DFT results

[GGA-PBE] L10 iron platinum, (001) in-plane biaxial strain of +1.6%: magnetic moment = 1.7 μB per atom; vs measured: unstrained FePt (P4/mmm): net moment 1.7 μB/atom
[GGA-PBEsol] rhombohedral HfSnO4 (space group R-3m), at 7.5 GPa: volume = 10 Å³ per atom
[GGA-PBEsol] Sn2GeSiTe8 (space group P-42m): theoretical band gap = 0.0 eV
[GGA-PBEsol] PdTa2S3Se3, 2D slab, uniaxial ΔL/L0 = +4.8% along the in-plane direction orthogonal to a shortest lattice vector: work function = 5.5 eV
[GGA-PBEsol] tetragonal barium indium niobate (space group P4/mmm): formation energy = -2.6 eV per atom
[GGA-PBE] B2 nickel monoaluminide: volume = 12 Å³ per atom; vs measured: volume 11.96 Å³/atom (diffraction)
[LDA] monoclinic Cr2AlBi (space group P21), (001) in-plane biaxial strain of +1%: density of states within about 0.2 eV of the Fermi level = 1.096 states/eV per atom, spin polarisation near the Fermi level = 31.07 %, largest spin moment on one atom = 0.923 μB, energy relative to the unstrained cell = 1.633 meV/atom, mean in-plane stress, positive in tension = 1.849 GPa
[SevenNet-l3i5 (machine-learned potential)] trigonal Al3Te2S (space group P-3m1): shear modulus (Hill average) = 29.81 GPa, Young's modulus (Hill average) = 75.87 GPa, elastic constant C11 = 92.92 GPa, elastic constant C12 = 32.52 GPa, elastic constant C13 = 41.54 GPa, elastic constant C33 = 82.99 GPa
[HSE06@PBE] monoclinic silicon dioxide (space group Cc): theoretical band gap = 7.5 eV; vs measured: SiO2 (phase not stated): band gap 9.0 eV (indirect)
[GGA-PBE] monoclinic ScGaAl2N4 (space group Pm), (010) plane strained biaxially by +4.5%, remaining dimensions unchanged: theoretical smallest direct gap = 2.716 eV
[LDA] rhombohedral TlAlPAs (space group R3m): formation energy = -0.1 eV per atom
[LDA] cubic BaTiO3 (space group Pm-3m), -1.6% biaxial strain in the (001) plane: electron effective mass = 0.52 electron masses; vs measured: unstrained BaTiO3 (P4mm): electron mass 6.5 m_e
[LDA] cubic cesium lead tribromide (space group Pm-3m), (001) in-plane biaxial strain of +0.75%: volume = 39 Å³ per atom; vs measured: unstrained CsPbBr3 (Pm-3m): volume 40.45 Å³/atom (diffraction)
[GGA-PBEsol] titanium(IV) selenide, 2D slab: work function = 5.4 eV
[SCAN] tetragonal Mn2GaAlPb2 (space group P4mm) (remark: doubtful: it includes the strain energy of another functional's geometry): formation energy = 0.0 eV per atom
[MACE-MPA-0 (machine-learned potential)] rhombohedral LaYAl2O6 (space group R32), [0001] axis strained uniaxially by -1.2%: energy relative to the unstrained cell = 1.656 meV/atom, uniaxial stress, positive in tension = -4.127 GPa
[GGA-PBEsol] tetragonal HfZrCN (space group P4/mmm), at 1.5 GPa: density of states within about 0.2 eV of the Fermi level = 0.233 states/eV per atom, mean Fermi velocity = 8.542 10⁵ m/s
[LDA] SbB5N6 (space group Cm) (remark: doubtful: it includes the strain energy of another functional's geometry): formation energy = -1.3 eV per atom
[GGA-PBEsol] rhombohedral MgZnGe2O6 (space group R3), +2.4% [11-20] uniaxial strain, lateral dimensions fixed: hole mass (harmonic mean over directions) = 2.261 m_e, energy relative to the unstrained cell = 5.637 meV/atom, uniaxial stress, positive in tension = 8.009 GPa
[rSCAN] orthorhombic BaMgTi2O6 (space group Pmm2) (remark: doubtful): electron effective mass = 1.07 electron masses
[PET-OMat-S (machine-learned potential)] orthorhombic HfVSi2 (space group Cmmm) (remark: without LO-TO splitting): highest zone-center phonon = 373 cm⁻¹
[GGA-PBEsol] orthorhombic NbWV2O8 (space group Cmm2), (100) in-plane biaxial strain of -1.2%: longest distance from V to its first shell of neighbours = 2.061 Å, strain normal to the (100) plane = 0.556 %
[GGA-PBE] Sc3TaO7 (space group C2221), +1.6% biaxial strain in the (010) plane, other dimensions held: theoretical band gap = 3.4 eV
[GGA-PBEsol] trigonal Zr4In2BO (space group P-3m1): formation energy = -1.0 eV per atom
[PBE+U] K2CrMnF8 (space group P21/c): theoretical gap between filled and empty bands at the mesh's k-points, which can be wider than the band gap (0 if under 0.1 eV) = 1.68 eV
[AM05] monoclinic Zr4V4W3Re (space group C2/m), [100] axis strained uniaxially by +2% (remark: doubtful): density of states within about 0.4 eV of the Fermi level = 0.927 states/eV per atom
[GFN1-xTB (tight binding)] monoclinic SnSi7 (space group Pm), (001) in-plane biaxial strain of +1%: volume = 23 Å³ per atom
[GGA-PBE] orthorhombic YScGaN3 (space group Imm2): hole mass (harmonic mean over directions) = 0.555 m_e
[PET-OMat-S (machine-learned potential)] O3-type NaVS2 (remark: not the ground state; without LO-TO splitting): highest zone-center phonon = 294 cm⁻¹
[HSE06@PBE] SnSrHf2O6 (space group Amm2): theoretical smallest direct gap = 4.520 eV
[GGA-PBEsol] monoclinic GeSi2O6 (space group C2), [100] axis strained uniaxially by +2.4%: longest distance from O to its first shell of neighbours = 1.745 Å, mean transverse strain = -0.502 %
[B3LYP] trigonal SiGe (space group P-3m1): theoretical smallest direct gap = 1.921 eV